Simulation summary

With r²SCAN+SOC, we obtain for Ga4PN3 [P-43m] a bulk modulus of 153 GPa.

With PET-OMat-S (machine-learned potential), we obtain for Sn [P63/mmc] a lowest optical phonon at the zone centre (negative if imaginary) of 22.55 cm⁻¹.

Calculations on CuGaS2 [P4/mmm] with LDA (VWN) yield a density of states within about 0.2 eV of the Fermi level of 0.375 states/eV per atom and a mean Fermi velocity of 7.133 10⁵ m/s.

Calculations on GeO2 [C2221] with DFT-PBE (remark: without LO-TO splitting) yield a top optical phonon of 1002 cm⁻¹. Experiment gives GeO2 (rutile, P42/mnm) a highest zone-centre phonon of 870 cm⁻¹ (B2g Raman).

Calculations on an atomically thin sheet of ZrHf2S6 with HSE06@PBE yield an ionization potential of 6.88 eV.

Calculations on TiWO5 [Pmn21] with DFT-PBE yield a density of 5.458 g/cm³, a mean distance to the nearest neighbour of 1.817 Å, a lattice constant a of 3.813 Å, a lattice constant b of 3.919 Å, a lattice constant c of 12.69 Å and a mean distance from the Ti site to its 5 nearest neighbours of 1.982 Å.

Calculations on Zr2TaNbN4 [Pmm2] (-1% biaxial strain in the (001) plane) with DFT-r2SCAN yield a lattice constant a of 3.034 Å, a lattice constant b of 5.477 Å, a lattice constant c of 5.363 Å, a density of 9.544 g/cm³, a mean distance to the nearest neighbour of 2.214 Å and a shortest distance from N to its first shell of neighbours of 2.198 Å.

Calculations on In4AsSb3 [P-4m2] (at 1 GPa) with DFT-PBE yield a lowest optical phonon at the zone centre (negative if imaginary) of 36.72 cm⁻¹.

With DFT-PBEsol, we obtain for CoNiGeSi [Pmm2] (+2.4% biaxial strain in the (010) plane, other dimensions held) a net moment of 0.08 μB per atom.

Calculations on MnFeNi6 [P4/mmm] (+3.6% uniaxial strain along [001]) with MEAM (force field) yield an energy relative to the unstrained cell of 6.290 meV/atom and a uniaxial stress, positive in tension of 5.061 GPa.

Calculations on MgSn [R-3m] with DFT (LDA) yield a volume of 22.8 Å³ per atom.

Calculations on pyrite-type PdSe2 (+0.75% biaxial strain in the (110) plane) with DFT-r2SCAN yield a calculated band gap of 0.00 eV. Measurements on unstrained PdSe2 (Pbca) find a band gap of 0.4 eV (thermal gap).

With r²SCAN+rVV10, we obtain for InB7N8 [Cmm2] (at 2 GPa) a mean electron mass of 0.79 electron masses.

With GW (G0W0@PBEsol), we obtain for Al4P3As [P-4m2] (+2.25% biaxial strain in the (001) plane, other dimensions held) a calculated band gap of 2.09 eV.

With DFT-PBE, we obtain for B2 IrAl [Pm-3m] (remark: doubtful) a density of states within about 0.2 eV of the Fermi level of 0.247 states/eV per atom.

Calculations on TaNb3O8 [Cmmm] with DFT-PBE yield a density of states within about 0.4 eV of the Fermi level of 0.472 states/eV per atom.

Calculations on InGa2AlO6 [R3] (-0.5% biaxial strain in the (0001) plane) with MACE-MPA-0 (machine-learned potential) yield an energy relative to the unstrained cell of 0.608 meV/atom and a mean in-plane stress, positive in tension of -1.957 GPa.

Calculations on Pb2SbTaO6 [P4/mmm] with PW91 (remark: doubtful: it includes the strain energy of another functional's geometry) yield an energy of formation of -1.63 eV per atom.

Calculations on AgCd2InSe4 [Cm] with DFT-PBE yield a mean distance from the Cd site to its 4 nearest neighbours of 2.684 Å.

With SCAN, we obtain for HfNbGe4 [F222] (remark: doubtful: it includes the strain energy of another functional's geometry) an energy of formation of -0.43 eV per atom.

With GFN1-xTB (tight binding), we obtain for a sheet of MoSe2 (-0.5% biaxial strain in its plane) a lowest optical phonon at the zone centre (negative if imaginary) of 141.3 cm⁻¹.

Calculations on HfMoO5 [I4mm] with PET-OMat-S (machine-learned potential) yield a volume of 19.4 Å³ per atom.

Calculations on TiWRu3Ni3 [Pmm2] (+3% biaxial strain in the (100) plane) with DFT-PBE yield a density of states within about 0.2 eV of the Fermi level of 1.011 states/eV per atom, an energy relative to the unstrained cell of 16.55 meV/atom and a mean in-plane stress, positive in tension of 6.227 GPa.

Calculations on InGa2AlP4 [Cm] (-1% biaxial strain in the (010) plane) with DFT-PBE yield an energy relative to the unstrained cell of 2.315 meV/atom and a mean in-plane stress, positive in tension of -1.609 GPa.

With rigid-ion Morse (force field), we obtain for Mg2TiGeO6 [R3] (+3.6% biaxial strain in the (0001) plane) a volume of 10.8 Å³ per atom.

Calculations on Pb2CGe [P3m1] with DFT-r2SCAN yield a density of states within about 0.4 eV of the Fermi level of 0.354 states/eV per atom.

Calculations on elpasolite Na2LiAlH6 with DFT-PBEsol yield a lattice constant a of 7.281 Å, a density of 1.479 g/cm³, a mean distance to the nearest neighbour of 1.929 Å, a shortest distance from Al to its first shell of neighbours of 1.749 Å and a longest distance from Al to its first shell of neighbours of 1.749 Å. As measured, it has a = 7.385 Å (cubic perovskite) and a density of 1.405 g/cm³.

With rev-vdW-DF2, we obtain for AlB3N4 [Imm2] (at 1.5 GPa) (remark: doubtful) a hole mass (harmonic mean over directions) of 1.125 m_e.

Calculations on HgSnNAs [P3m1] with PET-OMAD-S (machine-learned potential) (remark: without LO-TO splitting) yield a top optical phonon of 541 cm⁻¹.

With GFN1-xTB (tight binding), we obtain for hcp Rh (+0.5% uniaxial strain along [0001]) a volume of 14.4 Å³ per atom. Measurements on unstrained Rh (Fm-3m) find a volume of 13.75 Å³/atom (diffraction).

With PBE+D3(BJ), we obtain for 1T-TiSe2 [P-3m1] (+1% biaxial strain in the (0001) plane) a volume of 20.8 Å³ per atom. Experiment gives unstrained TiSe2 (P-3m1) a volume of 21.60 Å³/atom (diffraction).

Calculations on Pb2GaVO6 [P4/mmm] (at 8 GPa) with DFT-PBE yield a change in volume of -4.469 %.